First-principles data

With PET-MAD-S 1.6+D3(BJ) (machine-learned potential), we obtain for hexagonal tungsten disilicide (-1% biaxial strain in the (10-10) plane) a volume of 12.9 Å3/atom. When unstrained WSi2 (I4/mmm) is measured, the volume is 13.48 Å³/atom (diffraction).

Calculations on antiperovskite Mn3PtN with BEEF-vdW (remark: not the ground state) yield a formation energy per atom of -0.32 eV per atom.

With r2SCAN+rVV10, we obtain for BSe [R-3m] (+2% biaxial strain in the (0001) plane) a volume of 16.8 Å3/atom.

With r2SCAN+rVV10, we obtain for Ta2TiVN4 [P4mm] a formation energy per atom of -1.36 eV per atom.

With TM, we obtain for Ba6Se3Te2S [C2/m] a theoretical electronic band gap of 1.74 eV.

With SOGGA, we obtain for Fr3CsBr4I4 [Amm2] a theoretical electronic band gap of 1.47 eV.

Calculations on MnRh2Ga [Fm-3m] (-1.5% uniaxial strain along [001]) with DFT-HSE06 yield a volume of 13.8 Å3/atom.

Calculations on Ra3SrO4 [Cmmm] with DFT (LDA) yield a theoretical electronic band gap of 1.46 eV.